compound, symmetry, theory, V/N [A^3/atom], experimental value
cubic V, Fd-3m, GGA-PBEsol, 13.4, V (Im-3m): volume 13.86 Å³/atom (diffraction)